DFT results

formula & space group & system & theory & remark & result & observed \\
\hline
TaMoNi6 & P-6m2 & at 2.5 GPa & PBEsol+SOC & - & mean density of states in a window of roughly ±0.2 eV centred on E$_{F}$ 0.679 states/eV per atom & - \\
Pb2SbVO6 & Amm2 & - & LDA & doubtful: the run may have ended in a false, metastable or unconverged electronic or spin state & mean density of states in a window of roughly ±0.2 eV centred on E$_{F}$ 0.301 states/eV per atom; spin polarization around the Fermi energy 80.99 %; largest local magnetic moment (spin contribution) 1.331 μB & - \\
ZrPtNi$_{2}$Si$_{4}$ & Pm & - & SCAN & - & mean density of states in a window of roughly ±0.2 eV centred on E$_{F}$ 0.376 states/eV per atom & - \\
HfWTi$_{2}$Si$_{4}$ & Pm & (010) plane strained biaxially by +3%, remaining dimensions unchanged & GGA-PBE & - & mean density of states in a window of roughly ±0.2 eV centred on E$_{F}$ 0.568 states/eV per atom; strain energy E$_{s}$ 29.29 meV per atom; average in-plane normal stress (+ tensile, − compressive) 9.694 GPa & - \\
Cs$_{2}$MnCuI$_{6}$ & P-3m1 & - & GGA-PBE & - & mean density of states in a window of roughly ±0.2 eV centred on E$_{F}$ 0.491 states/eV per atom; spin polarization around the Fermi energy 75.86 %; largest local magnetic moment (spin contribution) 4.113 μB & - \\
NaYBi$_{6}$ & P4/mmm & at 3 GPa & GGA-PBEsol & - & mean density of states in a window of roughly ±0.2 eV centred on E$_{F}$ 0.459 states/eV per atom & - \\
Ca$_{2}$BiNbO$_{6}$ & P4/mmm & - & GGA-PBE & doubtful & mean density of states in a window of roughly ±0.2 eV centred on E$_{F}$ 0.142 states/eV per atom & - \\
Sr$_{4}$In$_{2}$PN & Amm2 & uniaxial strain ∥ [100]: -2% & GGA-PBE & doubtful: the average over energy may be far from the value at the Fermi level itself, and can even change the other way & mean density of states in a window of roughly ±0.2 eV centred on E$_{F}$ 0.488 states/eV per atom & - \\
B82 Ni$_{2}$In & - & at 16 GPa & BLYP & doubtful: the average over energy may be far from the value at the Fermi level itself, and can even change the other way & mean density of states in a window of roughly ±0.2 eV centred on E$_{F}$ 0.571 states/eV per atom & - \\
NbZr$_{2}$O$_{6}$ & P-3m1 & - & LDA & doubtful: the average over energy may be far from the value at the Fermi level itself, and can even change the other way & mean density of states in a window of roughly ±0.2 eV centred on E$_{F}$ 0.737 states/eV per atom & - \\
TiNi$_{2}$Sb & P6$_{3}$/mmc & - & LDA & - & mean density of states in a window of roughly ±0.2 eV centred on E$_{F}$ 0.733 states/eV per atom & - \\
2H-BaCoO$_{3}$ & - & - & PBE+rVV10L & - & mean density of states in a window of roughly ±0.2 eV centred on E$_{F}$ 0.477 states/eV per atom; spin polarization around the Fermi energy -95.36 %; largest local magnetic moment (spin contribution) 0.772 μB & ordered moment 0.53 μB (for Co, by neutron diffraction, on a powder) \\